CaB2O(OH)6·2H2O (P-1): theory against experiment

Volume
- calculated, r2SCAN+rVV10: 7.73 Å³/atom
- lab: 8.07 Å³/atom (diffraction)

Density
- calculated, r2SCAN+rVV10: 2.11 g/cm³
- lab: 2 g/cm³ (pentahydroborite)
- lab: 2.03 g/cm³ (pentahydroborite, measured specific gravity)